Computed values

Compound	Space group	System	Method	Remark	Result	expt.
MnTeMoO<sub>6</sub>	P2<sub>1</sub>2<sub>1</sub>2	sheet, 1 layer	r2SCAN+rVV10	not the ground state	cleavage energy 0.54 J/m²	-
HfV<sub>3</sub>In<sub>2</sub>C<sub>2</sub> (hafnium vanadium indium carbide)	P3m1	-	r2SCAN+SOC	-	density of states within about 0.4 eV of the Fermi level 0.621 states/eV per atom	-
In3Al2NP4	Cm	neutral Al vacancy (next to 1 N), 30-atom cell, from the pure elements	r2SCAN	-	formation energy 4.04 eV	-
Ta<sub>2</sub>CrB<sub>6</sub> (tantalum chromium boride)	P6/mmm	Al incorporated on the B sublattice (site 1 of 2), 1 in 24	SevenNet-0 (machine-learned potential)	-	substitution energy 3.16 eV	-
intermetallic Ir<sub>3</sub>PtAl<sub>4</sub>(110) slab	P4/mmm	10.3 Å film	r2SCAN+SOC	doubtful: it includes the strain energy of another functional's geometry	surface energy 2.13 J/m²	-
SrNi<sub>2</sub>ZnF<sub>8</sub> (strontium nickel zinc fluoride)	Cmmm	O incorporated on the F sublattice (next to 2 Ni and 1 Zn), 1 in 32	HSE06	doubtful: two programs disagree under PBEsol	calculated widest gap near the Fermi level 3.714 eV; calculated gap between filled and empty levels 3.714 eV	-
NdOs4P12	Im-3	-	r2SCAN+SOC	-	density of states within about 0.4 eV of the Fermi level 0.420 states/eV per atom; largest spin moment on one atom 2.800 μB; largest orbital moment on one atom, in size 0.587 μB	-
K2LiInAs2	Cmce	-	r2SCAN	-	volume 26.8 Å³ per atom	volume 26.55 Å³/atom (diffraction)
Rb2NaRuF6(110) slab	Fm-3m	thickness t = 6.0 Å	PBEsol	-	ionization potential 3.73 eV	-
intermetallic Mn<sub>2</sub>Fe<sub>2</sub>Co	R-3m	-	MEAM (force field)	without LO-TO splitting	highest zone-center phonon frequency 286 cm⁻¹	-
AuHS	Aem2	neutral Au vacancy defect, 48-atom cell	r2SCAN+D3(BJ)	-	calculated widest gap near the Fermi level 2.246 eV; calculated gap between filled and empty levels 0.000 eV	-
Cd<sub>5</sub>S<sub>3</sub>Se<sub>2</sub>	C2	neutral S self-interstitial, 30-atom cell	evGW@r2SCAN	-	calculated widest gap near the Fermi level 1.581 eV; calculated gap between filled and empty levels 1.581 eV	-
Hf<sub>2</sub>TiMoN<sub>2</sub> (hafnium titanium molybdenum nitride)	Amm2	S incorporated on the N sublattice (next to 4 Hf, 1 Mo and 1 Ti), 1 in 8	MS-PBEl	-	density of states within about 0.4 eV of the Fermi level 0.561 states/eV per atom	-
AuCuIn<sub>2</sub>Te<sub>4</sub> (gold copper indium telluride)	I-42m	Pb incorporated on the Au sublattice, 1 in 5	r2SCAN	doubtful	substitution energy 0.38 eV	-
RbSO4F	P-1	Cl substituting for O (site 4 of 4), 1 in 16	r2SCAN	-	lattice constant a 5.667 Å; lattice constant b 5.711 Å; lattice constant c 7.475 Å; mean distance from the doped site to its nearest neighbour 2.142 Å; change in volume per atom 5.344 %	-
Rh2Pd	P-3m1	-	HSE06	-	density of states within about 0.4 eV of the Fermi level 1.075 states/eV per atom	-